DFT results

Sc3Ir2 in I4/mmm; r²SCAN; energy of formation -0.91 eV per atom
BaLaCuTe3 in Pnma; r2SCAN+rVV10; net moment 0.00 μB per atom
PtTh3Te2 in P4/mmm; r2SCAN+rVV10; energy of formation -1.08 eV per atom
defect chalcopyrite cadmium selenogallate in I-4; r²SCAN; lattice thermal conductivity in its best direction at 300 K by the Boltzmann equation in r2SCAN 5.35 W/(m K)
wurtzite-stannite Cu2MgSiSe4; r²SCAN; lattice thermal conductivity along a at 300 K by the Boltzmann equation in r2SCAN 3.74 W/(m K); lattice thermal conductivity along b at 300 K by the Boltzmann equation in r2SCAN 3.10 W/(m K); lattice thermal conductivity along c at 300 K by the Boltzmann equation in r2SCAN 3.69 W/(m K); free path beyond which half of the heat is carried at 300 K by the Boltzmann equation in r2SCAN 133.4 nm; mean lattice thermal conductivity with one isotope of each element at 300 K by the Boltzmann equation in r2SCAN 3.56 W/(m K); share of the heat-carrying phonons' scattering that is by four-phonon collisions at 300 K by the Boltzmann equation in r2SCAN 13.6 %
chalcopyrite zinc tin diphosphide in I-42d, temperature: 300, mass of: Zn, mass: 183.7; Boltzmann equation in r2SCAN, with Zn's mass set to 183.7; mean lattice thermal conductivity at 300 K by the Boltzmann equation in r2SCAN, with one element's mass changed 17.23 W/(m K); lattice thermal conductivity in its best direction at 300 K by the Boltzmann equation in r2SCAN, with one element's mass changed 18.48 W/(m K); lattice thermal conductivity in its worst direction at 300 K by the Boltzmann equation in r2SCAN, with one element's mass changed 16.60 W/(m K); ratio of the best direction's lattice thermal conductivity to the worst's at 300 K by the Boltzmann equation in r2SCAN, with one element's mass changed 1.11; mean lattice thermal conductivity with one isotope of each element at 300 K by the Boltzmann equation in r2SCAN, with one element's mass changed 18.92 W/(m K); mean width of the phonons, as a share of their frequency, at 300 K by the Boltzmann equation in r2SCAN, with one element's mass changed 0.36 %
Y4Ir7Ge6 in Im-3m; Ziman's formula (on r2SCAN's electron-phonon coupling, with PBEsol's spin-orbit correction); rise of the phonon-limited resistivity with temperature at 300 K in r2SCAN, with any correction for spin-orbit coupling 0.362 % per K
ordered Ga0.5Al0.5Sb in R3m; DD-r2SCANH with spin-orbit coupling; calculated band gap 0.83 eV
RuRhGa2 in Fm-3m, spin-orbit: if heavy; isotropic Eliashberg theory in r2SCAN; superconducting temperature by isotropic Eliashberg theory in r2SCAN, with any correction for spin-orbit coupling 0.0 K
Tl2TcCl6 in Fm-3m; r²SCAN; depth of absorption at 30.4 nm by TDDFT 34.8 nm; depth of absorption at 58.4 nm by TDDFT 13.5 nm; reflectance at 30.4 nm by TDDFT 0.22 %; reflectance at 58.4 nm by TDDFT 5.4 %
Zr3AlC in Cmcm, (010) surface; r²SCAN; work function 3.82 eV
NiAs-type TiSb in P63/mmc, (10-12) surface; r²SCAN; work function 4.12 eV
(0 1 0) CaBe2Te3 surface in Imm2; r²SCAN; ionization potential 5.31 eV
Hg2TeO4 in C2/c; r2SCAN+rVV10; volume 16.5 Å³ per atom
rutile germanium(IV) oxide in P42/mnm, start: r²SCAN; G0W0@r2SCAN; least direct gap by G0W0 from r2SCAN 4.61 eV; excess of the least direct gap over the band gap by G0W0 from r2SCAN 0.00 eV [measured: band gap 4.68 eV (rutile, 10 K, optical absorption)]
MgCd2ZnO4 in Imma; strained cells' levels (r2SCAN, without spin-orbit coupling); holes' deformation potential 1.7 eV
(0001) HfVB4 surface in P6/mmm; r²SCAN; surface energy 3.62 J/m²
Ta2AuAl3 in P63/mmc; r²SCAN; net moment 0.00 μB per atom
(0 1 0) BaBS3 surface in P21/c; r²SCAN; surface energy 0.19 J/m²
Ta2Nb5W5 in C2/m; r²SCAN; density 14.21 g/cm³; energy above competing phases 34 meV/atom; cohesive energy 7.35 eV/atom; states at Fermi level 0.82 per eV per atom
SrCa3Ti4O12 in Pm; HSE; energy of formation -3.26 eV per atom
ScGaN2 in Pmc21, temperature: 300, mass of: Sc, mass: 300.0; Boltzmann equation in the hybrid HSE06, with Sc's mass set to 300; share of the lattice thermal conductivity that is tunnelling between modes at 300 K by the Boltzmann equation in HSE06, with one element's mass changed 0.30 %; share of the heat-carrying phonons' scattering that is by four-phonon collisions at 300 K by the Boltzmann equation in HSE06, with one element's mass changed 3.7 %; free path beyond which half of the heat is carried at 300 K by the Boltzmann equation in HSE06, with one element's mass changed 153.8 nm; lattice thermal conductivity along a at 300 K by the Boltzmann equation in HSE06, with one element's mass changed 40.40 W/(m K); lattice thermal conductivity along b at 300 K by the Boltzmann equation in HSE06, with one element's mass changed 21.33 W/(m K); lattice thermal conductivity along c at 300 K by the Boltzmann equation in HSE06, with one element's mass changed 28.80 W/(m K)
Ba2CaCu2HgO6 in P4/mmm; Meep, on r2SCAN with the gap of HSE06; wire-grid extinction ratio at 365 nm 4.4 dB; wire-grid transmittance at 365 nm 71 %
MgMnF5 in P-1; r2SCAN+U; density 3.33 g/cm³; energy above competing phases 34 meV/atom